Calculated properties

cubic ordered HgTe0.25Se0.75 [No. 215] was studied in PBEsol, where its formation energy per atom equals -0.18 eV atom⁻¹.
Within PBE, orthorhombic intermetallic Ru2Pt [No. 71] is found to have a formation energy per atom of 0.01 eV atom⁻¹.
Within PET-OMat-S (machine-learned potential), orthorhombic ordered NiGe0.5Si0.5 [No. 26] is found to have a formation energy per atom of -0.36 eV atom⁻¹.
monoclinic ordered Ga0.75Al0.25As [No. 8] was studied in PBE+D3(BJ) (remark: doubtful: it includes the strain energy of another functional's geometry), where its formation energy per atom equals -0.35 eV atom⁻¹.
Within r2SCAN, orthorhombic IrRu3Rh6Ni2Al12 [No. 42] is found to have a formation energy per atom of -0.99 eV atom⁻¹.
Li4NF [I41/a] was studied in PBEsol+D3, where its formation energy per atom equals -1.41 eV atom⁻¹.
Within r2SCAN, tetragonal strontium calcium rhenium sulfide (Sr2CaReS6) [No. 87] (remark: doubtful: it includes the strain energy of another functional's geometry) is found to have a formation energy per atom of -1.36 eV atom⁻¹.
10H-PbI2 was studied in MACE-MPA-0+D3(BJ) (machine-learned potential), where its formation energy per atom equals -0.96 eV atom⁻¹. In experiments on PbI2 (CdI2 type, P-3m1), the formation enthalpy is -41.85 kcal/mol (298 K).
ScP [P63/mmc] was studied in PBE (remark: doubtful: it includes the strain energy of another functional's geometry), where its formation energy per atom equals -1.49 eV atom⁻¹. In the lab, ScP (Fm-3m) shows a formation enthalpy of -343 kJ/mol, or -1.78 eV/atom (298 K, Knudsen effusion at 1767-2209 K).
A two-dimensional crystal of ordered GeTe0.25Se0.75 was studied in PBE, where its formation energy per atom equals -0.16 eV atom⁻¹.
Pd2PtNi12 [C2/m] was studied in MACE-MPA-0 (machine-learned potential), where its formation energy per atom equals 0.05 eV atom⁻¹.
Within PBE, YAlTaNbO8 [P2] is found to have a formation energy per atom of -3.00 eV atom⁻¹.